Calculated properties

Within r2SCAN, monoclinic Ca4LaBiTa2O12 (space group P2_1) is found to have a r2SCAN-BTE phonon thermal conductivity at 300 K, maximised over all directions of 2.18 W m⁻¹ K⁻¹.

Within r2SCAN, MgB2C2 (space group Pbcn) is found to have a r2SCAN-BTE phonon thermal conductivity at 300 K, maximised over all directions of 49.18 W m⁻¹ K⁻¹ and a lattice thermal conductivity enhancement on isotopic purification at 300 K (r2SCAN) of 15.7 %.

trigonal CaAl2C2 (space group P-3m1) (temperature: 300) was studied in r2SCAN, where its r2SCAN-BTE phonon thermal conductivity at 300 K, maximised over all directions equals 33.94 W m⁻¹ K⁻¹, its isotropic average of the lattice thermal conductivity tensor at 300 K without isotopic disorder (phonon Boltzmann equation, r2SCAN meta-GGA) equals 29.89 W m⁻¹ K⁻¹, its four-phonon scattering fraction for heat-carrying modes at 300 K from the Boltzmann transport equation with r2SCAN equals 3.3 %, its Λ at κ_cum/κL = 0.5 (r2SCAN phonon BTE, 300 K) equals 67.2 nm, its lattice contribution to the thermal conductivity along a at 300 K (Boltzmann transport, r2SCAN functional) equals 33.94 W m⁻¹ K⁻¹ and its BTE-calculated b-direction phonon thermal conductivity κph at 300 K in r2SCAN equals 33.94 W m⁻¹ K⁻¹.

Within r²SCAN+rVV10, cubic BiRhSe (space group P2_13) (temperature: 300) is found to have a r2SCAN-BTE phonon thermal conductivity at 300 K, maximised over all directions of 12.07 W m⁻¹ K⁻¹, an isotropic average of the lattice thermal conductivity tensor at 300 K without isotopic disorder (phonon Boltzmann equation, r2SCAN meta-GGA) of 12.27 W m⁻¹ K⁻¹, a four-phonon scattering fraction for heat-carrying modes at 300 K from the Boltzmann transport equation with r2SCAN of 3.2 %, a Λ at κ_cum/κL = 0.5 (r2SCAN phonon BTE, 300 K) of 123.6 nm, a lattice contribution to the thermal conductivity along a at 300 K (Boltzmann transport, r2SCAN functional) of 12.07 W m⁻¹ K⁻¹ and a BTE-calculated b-direction phonon thermal conductivity κph at 300 K in r2SCAN of 12.07 W m⁻¹ K⁻¹.

Within r2SCAN, hexagonal Y2CF2 (space group P6_3mc) (temperature: 300) is found to have a r2SCAN-BTE phonon thermal conductivity at 300 K, maximised over all directions of 7.51 W m⁻¹ K⁻¹, an isotropic average of the lattice thermal conductivity tensor at 300 K without isotopic disorder (phonon Boltzmann equation, r2SCAN meta-GGA) of 5.70 W m⁻¹ K⁻¹, a four-phonon scattering fraction for heat-carrying modes at 300 K from the Boltzmann transport equation with r2SCAN of 9.6 %, a Λ at κ_cum/κL = 0.5 (r2SCAN phonon BTE, 300 K) of 10.8 nm, a lattice contribution to the thermal conductivity along a at 300 K (Boltzmann transport, r2SCAN functional) of 7.51 W m⁻¹ K⁻¹ and a BTE-calculated b-direction phonon thermal conductivity κph at 300 K in r2SCAN of 7.51 W m⁻¹ K⁻¹.

Within r2SCAN, tetragonal BaHo2PdO5 (space group P4/mbm) (temperature: 300) is found to have a r2SCAN-BTE phonon thermal conductivity at 300 K, maximised over all directions of 3.82 W m⁻¹ K⁻¹, an isotropic average of the lattice thermal conductivity tensor at 300 K without isotopic disorder (phonon Boltzmann equation, r2SCAN meta-GGA) of 3.17 W m⁻¹ K⁻¹, a four-phonon scattering fraction for heat-carrying modes at 300 K from the Boltzmann transport equation with r2SCAN of 8.0 %, a Λ at κ_cum/κL = 0.5 (r2SCAN phonon BTE, 300 K) of 10.2 nm, a lattice contribution to the thermal conductivity along a at 300 K (Boltzmann transport, r2SCAN functional) of 2.83 W m⁻¹ K⁻¹ and a BTE-calculated b-direction phonon thermal conductivity κph at 300 K in r2SCAN of 2.83 W m⁻¹ K⁻¹.

MgZn2O3 (space group P63mc) (temperature: 300, grain: 20) was studied in r2SCAN, where its r2SCAN-BTE phonon thermal conductivity at 300 K, maximised over all directions equals 39.74 W m⁻¹ K⁻¹, its isotropic average of the lattice thermal conductivity tensor at 300 K without isotopic disorder (phonon Boltzmann equation, r2SCAN meta-GGA) equals 37.92 W m⁻¹ K⁻¹, its four-phonon scattering fraction for heat-carrying modes at 300 K from the Boltzmann transport equation with r2SCAN equals 8.0 %, its Λ at κ_cum/κL = 0.5 (r2SCAN phonon BTE, 300 K) equals 86.7 nm, its lattice contribution to the thermal conductivity along a at 300 K (Boltzmann transport, r2SCAN functional) equals 39.74 W m⁻¹ K⁻¹ and its BTE-calculated b-direction phonon thermal conductivity κph at 300 K in r2SCAN equals 39.74 W m⁻¹ K⁻¹.

cubic MgCo2O4 (space group Fd-3m) (temperature: 300) was studied in r2SCAN, where its r2SCAN-BTE phonon thermal conductivity at 300 K, maximised over all directions equals 64.22 W m⁻¹ K⁻¹, its isotropic average of the lattice thermal conductivity tensor at 300 K without isotopic disorder (phonon Boltzmann equation, r2SCAN meta-GGA) equals 64.98 W m⁻¹ K⁻¹, its four-phonon scattering fraction for heat-carrying modes at 300 K from the Boltzmann transport equation with r2SCAN equals 2.0 %, its Λ at κ_cum/κL = 0.5 (r2SCAN phonon BTE, 300 K) equals 199.3 nm, its lattice contribution to the thermal conductivity along a at 300 K (Boltzmann transport, r2SCAN functional) equals 64.22 W m⁻¹ K⁻¹ and its BTE-calculated b-direction phonon thermal conductivity κph at 300 K in r2SCAN equals 64.22 W m⁻¹ K⁻¹.

Within r2SCAN, tetragonal MgS (space group P4_2/mnm) (temperature: 300) is found to have a r2SCAN-BTE phonon thermal conductivity at 300 K, maximised over all directions of 25.97 W m⁻¹ K⁻¹, an isotropic average of the lattice thermal conductivity tensor at 300 K without isotopic disorder (phonon Boltzmann equation, r2SCAN meta-GGA) of 21.56 W m⁻¹ K⁻¹, a four-phonon scattering fraction for heat-carrying modes at 300 K from the Boltzmann transport equation with r2SCAN of 12.3 %, a Λ at κ_cum/κL = 0.5 (r2SCAN phonon BTE, 300 K) of 55.5 nm, a lattice contribution to the thermal conductivity along a at 300 K (Boltzmann transport, r2SCAN functional) of 18.25 W m⁻¹ K⁻¹ and a BTE-calculated b-direction phonon thermal conductivity κph at 300 K in r2SCAN of 18.25 W m⁻¹ K⁻¹.

Within r²SCAN+rVV10, orthorhombic GaIrSe3 (space group Pnma) (temperature: 300) is found to have a r2SCAN-BTE phonon thermal conductivity at 300 K, maximised over all directions of 30.04 W m⁻¹ K⁻¹, an isotropic average of the lattice thermal conductivity tensor at 300 K without isotopic disorder (phonon Boltzmann equation, r2SCAN meta-GGA) of 14.24 W m⁻¹ K⁻¹, a four-phonon scattering fraction for heat-carrying modes at 300 K from the Boltzmann transport equation with r2SCAN of 5.4 %, a Λ at κ_cum/κL = 0.5 (r2SCAN phonon BTE, 300 K) of 92.7 nm, a lattice contribution to the thermal conductivity along a at 300 K (Boltzmann transport, r2SCAN functional) of 5.54 W m⁻¹ K⁻¹ and a BTE-calculated b-direction phonon thermal conductivity κph at 300 K in r2SCAN of 30.04 W m⁻¹ K⁻¹.

Within r2SCAN, zircon-type HfSiO4 (temperature: 300) is found to have a r2SCAN-BTE phonon thermal conductivity at 300 K, maximised over all directions of 21.63 W m⁻¹ K⁻¹, an isotropic average of the lattice thermal conductivity tensor at 300 K without isotopic disorder (phonon Boltzmann equation, r2SCAN meta-GGA) of 19.85 W m⁻¹ K⁻¹, a four-phonon scattering fraction for heat-carrying modes at 300 K from the Boltzmann transport equation with r2SCAN of 3.0 %, a Λ at κ_cum/κL = 0.5 (r2SCAN phonon BTE, 300 K) of 82.5 nm, a lattice contribution to the thermal conductivity along a at 300 K (Boltzmann transport, r2SCAN functional) of 18.76 W m⁻¹ K⁻¹ and a BTE-calculated b-direction phonon thermal conductivity κph at 300 K in r2SCAN of 18.76 W m⁻¹ K⁻¹. Experiment gives it a thermal conductivity of 13.3 W/(m K) (polycrystal, 97.6% dense, 303 K, laser flash and hot disk).

monoclinic Cs2InGaTe4 (space group C2/c) (temperature: 300) was studied in r²SCAN+rVV10, where its r2SCAN-BTE phonon thermal conductivity at 300 K, maximised over all directions equals 0.31 W m⁻¹ K⁻¹, its isotropic average of the lattice thermal conductivity tensor at 300 K without isotopic disorder (phonon Boltzmann equation, r2SCAN meta-GGA) equals 0.26 W m⁻¹ K⁻¹, its four-phonon scattering fraction for heat-carrying modes at 300 K from the Boltzmann transport equation with r2SCAN equals 25.5 %, its Λ at κ_cum/κL = 0.5 (r2SCAN phonon BTE, 300 K) equals 8.2 nm, its lattice contribution to the thermal conductivity along a at 300 K (Boltzmann transport, r2SCAN functional) equals 0.29 W m⁻¹ K⁻¹ and its BTE-calculated b-direction phonon thermal conductivity κph at 300 K in r2SCAN equals 0.31 W m⁻¹ K⁻¹.

Within r²SCAN+rVV10, SrGd2ThAs4 (space group P2/c) (temperature: 300) (remark: without scattering by electrons or spins) is found to have a r2SCAN-BTE phonon thermal conductivity at 300 K, maximised over all directions of 6.58 W m⁻¹ K⁻¹, an isotropic average of the lattice thermal conductivity tensor at 300 K without isotopic disorder (phonon Boltzmann equation, r2SCAN meta-GGA) of 6.37 W m⁻¹ K⁻¹, a lattice contribution to the thermal conductivity along a at 300 K (Boltzmann transport, r2SCAN functional) of 5.81 W m⁻¹ K⁻¹, a BTE-calculated b-direction phonon thermal conductivity κph at 300 K in r2SCAN of 6.56 W m⁻¹ K⁻¹ and a c-axis κ_lat at 300 K from first-principles Boltzmann transport (r²SCAN) of 6.46 W m⁻¹ K⁻¹.

Within r²SCAN+rVV10, tetragonal RbIn5Te8 (space group I-4m2) (temperature: 300) is found to have a r2SCAN-BTE phonon thermal conductivity at 300 K, maximised over all directions of 0.37 W m⁻¹ K⁻¹, an isotropic average of the lattice thermal conductivity tensor at 300 K without isotopic disorder (phonon Boltzmann equation, r2SCAN meta-GGA) of 0.30 W m⁻¹ K⁻¹, a four-phonon scattering fraction for heat-carrying modes at 300 K from the Boltzmann transport equation with r2SCAN of 36.7 %, a Λ at κ_cum/κL = 0.5 (r2SCAN phonon BTE, 300 K) of 4.2 nm, a lattice contribution to the thermal conductivity along a at 300 K (Boltzmann transport, r2SCAN functional) of 0.27 W m⁻¹ K⁻¹ and a BTE-calculated b-direction phonon thermal conductivity κph at 300 K in r2SCAN of 0.27 W m⁻¹ K⁻¹.

Within r²SCAN+rVV10, Be5PoTe4 (space group I-4) (temperature: 300) is found to have a r2SCAN-BTE phonon thermal conductivity at 300 K, maximised over all directions of 33.95 W m⁻¹ K⁻¹, an isotropic average of the lattice thermal conductivity tensor at 300 K without isotopic disorder (phonon Boltzmann equation, r2SCAN meta-GGA) of 46.82 W m⁻¹ K⁻¹, a four-phonon scattering fraction for heat-carrying modes at 300 K from the Boltzmann transport equation with r2SCAN of 7.8 %, a Λ at κ_cum/κL = 0.5 (r2SCAN phonon BTE, 300 K) of 167.4 nm, a lattice contribution to the thermal conductivity along a at 300 K (Boltzmann transport, r2SCAN functional) of 33.62 W m⁻¹ K⁻¹ and a BTE-calculated b-direction phonon thermal conductivity κph at 300 K in r2SCAN of 33.62 W m⁻¹ K⁻¹.

tetragonal HgZnGeTe4 (space group I-4) (temperature: 300) was studied in r²SCAN+rVV10, where its r2SCAN-BTE phonon thermal conductivity at 300 K, maximised over all directions equals 2.49 W m⁻¹ K⁻¹, its isotropic average of the lattice thermal conductivity tensor at 300 K without isotopic disorder (phonon Boltzmann equation, r2SCAN meta-GGA) equals 2.02 W m⁻¹ K⁻¹, its four-phonon scattering fraction for heat-carrying modes at 300 K from the Boltzmann transport equation with r2SCAN equals 15.4 %, its Λ at κ_cum/κL = 0.5 (r2SCAN phonon BTE, 300 K) equals 34.9 nm, its lattice contribution to the thermal conductivity along a at 300 K (Boltzmann transport, r2SCAN functional) equals 2.49 W m⁻¹ K⁻¹ and its BTE-calculated b-direction phonon thermal conductivity κph at 300 K in r2SCAN equals 2.49 W m⁻¹ K⁻¹.

Within r²SCAN+rVV10, CaAl2Sb2 (space group R-3m) (temperature: 300) is found to have a r2SCAN-BTE phonon thermal conductivity at 300 K, maximised over all directions of 10.54 W m⁻¹ K⁻¹, an isotropic average of the lattice thermal conductivity tensor at 300 K without isotopic disorder (phonon Boltzmann equation, r2SCAN meta-GGA) of 10.42 W m⁻¹ K⁻¹, a four-phonon scattering fraction for heat-carrying modes at 300 K from the Boltzmann transport equation with r2SCAN of 12.6 %, a Λ at κ_cum/κL = 0.5 (r2SCAN phonon BTE, 300 K) of 51.1 nm, a lattice contribution to the thermal conductivity along a at 300 K (Boltzmann transport, r2SCAN functional) of 10.54 W m⁻¹ K⁻¹ and a BTE-calculated b-direction phonon thermal conductivity κph at 300 K in r2SCAN of 10.54 W m⁻¹ K⁻¹.

rhombohedral Sc3InS6 (space group R3) was studied in r2SCAN, where its r2SCAN-BTE phonon thermal conductivity at 300 K, maximised over all directions equals 3.14 W m⁻¹ K⁻¹.

Within r2SCAN, hexagonal YAgO2 (space group P6_3/mmc) (temperature: 300) is found to have a r2SCAN-BTE phonon thermal conductivity at 300 K, maximised over all directions of 25.25 W m⁻¹ K⁻¹, an isotropic average of the lattice thermal conductivity tensor at 300 K without isotopic disorder (phonon Boltzmann equation, r2SCAN meta-GGA) of 18.30 W m⁻¹ K⁻¹, a four-phonon scattering fraction for heat-carrying modes at 300 K from the Boltzmann transport equation with r2SCAN of 21.3 %, a Λ at κ_cum/κL = 0.5 (r2SCAN phonon BTE, 300 K) of 80.8 nm, a lattice contribution to the thermal conductivity along a at 300 K (Boltzmann transport, r2SCAN functional) of 14.59 W m⁻¹ K⁻¹ and a BTE-calculated b-direction phonon thermal conductivity κph at 300 K in r2SCAN of 14.59 W m⁻¹ K⁻¹.

Within r²SCAN+rVV10, cubic In4AsP3 (space group P-43m) (temperature: 300) is found to have a r2SCAN-BTE phonon thermal conductivity at 300 K, maximised over all directions of 40.76 W m⁻¹ K⁻¹, an isotropic average of the lattice thermal conductivity tensor at 300 K without isotopic disorder (phonon Boltzmann equation, r2SCAN meta-GGA) of 40.92 W m⁻¹ K⁻¹, a four-phonon scattering fraction for heat-carrying modes at 300 K from the Boltzmann transport equation with r2SCAN of 29.8 %, a Λ at κ_cum/κL = 0.5 (r2SCAN phonon BTE, 300 K) of 755.4 nm, a lattice contribution to the thermal conductivity along a at 300 K (Boltzmann transport, r2SCAN functional) of 40.76 W m⁻¹ K⁻¹ and a BTE-calculated b-direction phonon thermal conductivity κph at 300 K in r2SCAN of 40.76 W m⁻¹ K⁻¹.

Within r2SCAN, tetragonal PtS (space group P4_2/mmc) (temperature: 300) is found to have a r2SCAN-BTE phonon thermal conductivity at 300 K, maximised over all directions of 75.79 W m⁻¹ K⁻¹, an isotropic average of the lattice thermal conductivity tensor at 300 K without isotopic disorder (phonon Boltzmann equation, r2SCAN meta-GGA) of 78.63 W m⁻¹ K⁻¹, a four-phonon scattering fraction for heat-carrying modes at 300 K from the Boltzmann transport equation with r2SCAN of 9.1 %, a Λ at κ_cum/κL = 0.5 (r2SCAN phonon BTE, 300 K) of 185.8 nm, a lattice contribution to the thermal conductivity along a at 300 K (Boltzmann transport, r2SCAN functional) of 75.79 W m⁻¹ K⁻¹ and a BTE-calculated b-direction phonon thermal conductivity κph at 300 K in r2SCAN of 75.79 W m⁻¹ K⁻¹.

Within r2SCAN, trigonal LiLuZnP2 (space group P3m1) (temperature: 300) is found to have a r2SCAN-BTE phonon thermal conductivity at 300 K, maximised over all directions of 7.13 W m⁻¹ K⁻¹, an isotropic average of the lattice thermal conductivity tensor at 300 K without isotopic disorder (phonon Boltzmann equation, r2SCAN meta-GGA) of 6.95 W m⁻¹ K⁻¹, a four-phonon scattering fraction for heat-carrying modes at 300 K from the Boltzmann transport equation with r2SCAN of 6.1 %, a Λ at κ_cum/κL = 0.5 (r2SCAN phonon BTE, 300 K) of 94.4 nm, a lattice contribution to the thermal conductivity along a at 300 K (Boltzmann transport, r2SCAN functional) of 7.13 W m⁻¹ K⁻¹ and a BTE-calculated b-direction phonon thermal conductivity κph at 300 K in r2SCAN of 7.13 W m⁻¹ K⁻¹.

orthorhombic CuPd3O4 (space group Pmna) (temperature: 300) was studied in r²SCAN+rVV10 (remark: without scattering by spins), where its r2SCAN-BTE phonon thermal conductivity at 300 K, maximised over all directions equals 59.94 W m⁻¹ K⁻¹, its isotropic average of the lattice thermal conductivity tensor at 300 K without isotopic disorder (phonon Boltzmann equation, r2SCAN meta-GGA) equals 62.09 W m⁻¹ K⁻¹, its lattice contribution to the thermal conductivity along a at 300 K (Boltzmann transport, r2SCAN functional) equals 58.73 W m⁻¹ K⁻¹, its BTE-calculated b-direction phonon thermal conductivity κph at 300 K in r2SCAN equals 52.38 W m⁻¹ K⁻¹ and its c-axis κ_lat at 300 K from first-principles Boltzmann transport (r²SCAN) equals 59.94 W m⁻¹ K⁻¹.

monoclinic Ba4PdAs2 (space group Cc) was studied in r²SCAN+rVV10, where its r2SCAN-BTE phonon thermal conductivity at 300 K, maximised over all directions equals 0.92 W m⁻¹ K⁻¹.

Within r2SCAN, orthorhombic ZrSn2O6 (space group Cmmm) (temperature: 300) is found to have a r2SCAN-BTE phonon thermal conductivity at 300 K, maximised over all directions of 33.36 W m⁻¹ K⁻¹, an isotropic average of the lattice thermal conductivity tensor at 300 K without isotopic disorder (phonon Boltzmann equation, r2SCAN meta-GGA) of 25.54 W m⁻¹ K⁻¹, a four-phonon scattering fraction for heat-carrying modes at 300 K from the Boltzmann transport equation with r2SCAN of 4.7 %, a Λ at κ_cum/κL = 0.5 (r2SCAN phonon BTE, 300 K) of 57.0 nm, a lattice contribution to the thermal conductivity along a at 300 K (Boltzmann transport, r2SCAN functional) of 19.85 W m⁻¹ K⁻¹ and a BTE-calculated b-direction phonon thermal conductivity κph at 300 K in r2SCAN of 21.20 W m⁻¹ K⁻¹.

Within r2SCAN, tetragonal Be5Te3Se2 (space group I-4m2) is found to have a r2SCAN-BTE phonon thermal conductivity at 300 K, maximised over all directions of 41.85 W m⁻¹ K⁻¹.

MgGe2O5 (space group Pmma) (temperature: 300) was studied in r2SCAN, where its r2SCAN-BTE phonon thermal conductivity at 300 K, maximised over all directions equals 27.34 W m⁻¹ K⁻¹, its isotropic average of the lattice thermal conductivity tensor at 300 K without isotopic disorder (phonon Boltzmann equation, r2SCAN meta-GGA) equals 14.87 W m⁻¹ K⁻¹, its four-phonon scattering fraction for heat-carrying modes at 300 K from the Boltzmann transport equation with r2SCAN equals 7.8 %, its Λ at κ_cum/κL = 0.5 (r2SCAN phonon BTE, 300 K) equals 32.4 nm, its lattice contribution to the thermal conductivity along a at 300 K (Boltzmann transport, r2SCAN functional) equals 8.77 W m⁻¹ K⁻¹ and its BTE-calculated b-direction phonon thermal conductivity κph at 300 K in r2SCAN equals 27.34 W m⁻¹ K⁻¹.

Within r2SCAN, orthorhombic HfSnO4 (space group Cmmm) (temperature: 300, grain: 20) is found to have a r2SCAN-BTE phonon thermal conductivity at 300 K, maximised over all directions of 44.83 W m⁻¹ K⁻¹, an isotropic average of the lattice thermal conductivity tensor at 300 K without isotopic disorder (phonon Boltzmann equation, r2SCAN meta-GGA) of 32.16 W m⁻¹ K⁻¹, a four-phonon scattering fraction for heat-carrying modes at 300 K from the Boltzmann transport equation with r2SCAN of 3.5 %, a Λ at κ_cum/κL = 0.5 (r2SCAN phonon BTE, 300 K) of 72.4 nm, a lattice contribution to the thermal conductivity along a at 300 K (Boltzmann transport, r2SCAN functional) of 24.11 W m⁻¹ K⁻¹ and a BTE-calculated b-direction phonon thermal conductivity κph at 300 K in r2SCAN of 25.79 W m⁻¹ K⁻¹.

Within r2SCAN, Zn2GaO2N (space group P3m1) (temperature: 300) is found to have a r2SCAN-BTE phonon thermal conductivity at 300 K, maximised over all directions of 47.71 W m⁻¹ K⁻¹, an isotropic average of the lattice thermal conductivity tensor at 300 K without isotopic disorder (phonon Boltzmann equation, r2SCAN meta-GGA) of 48.19 W m⁻¹ K⁻¹, a four-phonon scattering fraction for heat-carrying modes at 300 K from the Boltzmann transport equation with r2SCAN of 8.4 %, a Λ at κ_cum/κL = 0.5 (r2SCAN phonon BTE, 300 K) of 134.9 nm, a lattice contribution to the thermal conductivity along a at 300 K (Boltzmann transport, r2SCAN functional) of 47.71 W m⁻¹ K⁻¹ and a BTE-calculated b-direction phonon thermal conductivity κph at 300 K in r2SCAN of 47.71 W m⁻¹ K⁻¹.

orthorhombic GeN (space group Cmc2_1) (temperature: 300) was studied in r2SCAN, where its r2SCAN-BTE phonon thermal conductivity at 300 K, maximised over all directions equals 51.49 W m⁻¹ K⁻¹, its isotropic average of the lattice thermal conductivity tensor at 300 K without isotopic disorder (phonon Boltzmann equation, r2SCAN meta-GGA) equals 45.44 W m⁻¹ K⁻¹, its four-phonon scattering fraction for heat-carrying modes at 300 K from the Boltzmann transport equation with r2SCAN equals 7.0 %, its Λ at κ_cum/κL = 0.5 (r2SCAN phonon BTE, 300 K) equals 161.5 nm, its lattice contribution to the thermal conductivity along a at 300 K (Boltzmann transport, r2SCAN functional) equals 23.25 W m⁻¹ K⁻¹ and its BTE-calculated b-direction phonon thermal conductivity κph at 300 K in r2SCAN equals 51.31 W m⁻¹ K⁻¹.

monoclinic NaCaTi2W2Co4GeAs5 (space group Pm) (temperature: 300) was studied in r2SCAN, where its r2SCAN-BTE phonon thermal conductivity at 300 K, maximised over all directions equals 11.26 W m⁻¹ K⁻¹, its isotropic average of the lattice thermal conductivity tensor at 300 K without isotopic disorder (phonon Boltzmann equation, r2SCAN meta-GGA) equals 8.08 W m⁻¹ K⁻¹, its four-phonon scattering fraction for heat-carrying modes at 300 K from the Boltzmann transport equation with r2SCAN equals 3.6 %, its Λ at κ_cum/κL = 0.5 (r2SCAN phonon BTE, 300 K) equals 40.8 nm, its lattice contribution to the thermal conductivity along a at 300 K (Boltzmann transport, r2SCAN functional) equals 10.44 W m⁻¹ K⁻¹ and its BTE-calculated b-direction phonon thermal conductivity κph at 300 K in r2SCAN equals 11.26 W m⁻¹ K⁻¹.

Within r2SCAN, tetragonal ZnMnS2 (space group P-4m2) (temperature: 300) (remark: without scattering by spins) is found to have a r2SCAN-BTE phonon thermal conductivity at 300 K, maximised over all directions of 23.26 W m⁻¹ K⁻¹, an isotropic average of the lattice thermal conductivity tensor at 300 K without isotopic disorder (phonon Boltzmann equation, r2SCAN meta-GGA) of 23.86 W m⁻¹ K⁻¹, a lattice contribution to the thermal conductivity along a at 300 K (Boltzmann transport, r2SCAN functional) of 23.26 W m⁻¹ K⁻¹, a BTE-calculated b-direction phonon thermal conductivity κph at 300 K in r2SCAN of 23.26 W m⁻¹ K⁻¹ and a c-axis κ_lat at 300 K from first-principles Boltzmann transport (r²SCAN) of 21.94 W m⁻¹ K⁻¹.